{"compound": "InGaZnO4 (amorphous, clean surface)", "system": "etch step Br2(g) → Br (on 1 In and 1 Zn) + Br (on 1 O) (Br2 breaking its Br-Br bond), 1.16 nm² cell", "method": "r2SCAN+rVV10", "remark": "one patch of a glass that a learned potential made; charges from the smooth valence density", "Σq_Bader (gas-derived atoms, products adsorbed) [e]": -0.24}
{"compound": "bare tungsten(110)", "system": "bis(cyclopentadienyl)dihydridomolybdenum adsorbed on a full inhibitor layer of bis(dimethylamino)dimethylsilane (bound by SiMe2(NMe2)2 → SiC4H12N* + C2H6N*; 1.3 per nm²), less one molecule per cell,, 1.48 nm² cell", "method": "rev-vdW-DF2//r2SCAN+rVV10", "remark": "not checked against measurements", "E_ads of the molecule (negative = bound) [eV]": -4.07}
{"compound": "Ce-alloyed polar Pca2₁ Hf0.5Zr0.5O2 with Ce on 6.25% of cation sites", "system": "(111) film at -1% biaxial strain, one quasi-random Hf15Zr15Ce2O64 cell, lowest unconstrained path found for polarization reversal in 32 formula units", "method": "r2SCAN+rVV10", "remark": "not checked against measurements", "energy barrier to polarisation reversal, ΔE_b [meV per formula unit]": 41.8}
{"compound": "elementary step *Ni(tmeda)Cl2 + *AlH(CH3)2 → *Ni(tmeda)Cl + *AlH(CH3)2Cl on NiAl(110) (Al/Ni-terminated)", "system": "tmeda: tetramethylethylenediamine", "method": "r2SCAN+rVV10//rev-vdW-DF2", "remark": "the same calculation in rev-vdW-DF2 missed its lab check; only an estimate, as no saddle converged; further bonds break past the saddle", "E_TS − E_IS, with the reactants adsorbed separately as the initial state [eV]": 0.34}
{"compound": "a-In-Zn-O (cation ratio In:Zn = 1:5)", "system": "O atom (neighbours Zn at 1.90 Å (which has 3 O), Zn at 1.94 Å (4 O), Zn at 2.00 Å (4 O), In at 2.26 Å (5 O); 2.7 Å from the defect) at an O vacancy holding two H (charge +1; as two H on metals; the missing O was bonded to 4 Zn; nearest metals Zn at 1.8 Å, Zn at 1.9 Å, Zn at 2.3 Å, Zn at 2.4 Å and Zn at 3.1 Å)", "method": "HSE06 on r2SCAN geometries", "remark": "a learned potential made the glass; the structure isn't a minimum in HSE06; this form is never the stable one in HSE06", "s-channel spin population in the atom's projector augmented-wave sphere [electrons]": 0.002, "α minus β p-electron population in the atom's PAW sphere [electrons]": 0.071}
{"compound": "second transition state in the aqueous cleavage of the Si-O bond of Si(OSiH3)(CH3)2-OSiH3 (a cluster model of a low-k organosilicate) by acid hydrolysis with H3O⁺", "system": "3 further explicit waters, etchant at 1 mol/L, associative path; at this point: Si-O breaks", "method": "ωB97M-V/SMD//B3LYP-D4", "Si-O Wiberg bond order (bond to the leaving group)": 0.18, "central Si atomic charge (IAO) [e]": 1.67, "IAO charge q(O) of the leaving atom [e]": -0.87}
{"compound": "Pd3Lu", "space_group": "Pm-3m", "method": "DFT-r2SCAN", "unit-cell parameter a [Å]": 4.049, "expt.": "a = 4.029 Å (diffraction)"}
{"compound": "alpha-beryllium oxide", "system": "B_i", "method": "r2SCAN with HSE06 band edges", "remark": "a lower state may be missing; the host's gap may be too narrow", "(+/0) CTL above the VBM [eV]": 5.47, "(+/0) CTL below the CBM [eV]": 4.09, "(0/-) CTL above the VBM [eV]": 6.85, "(0/-) CTL below the CBM [eV]": 2.71}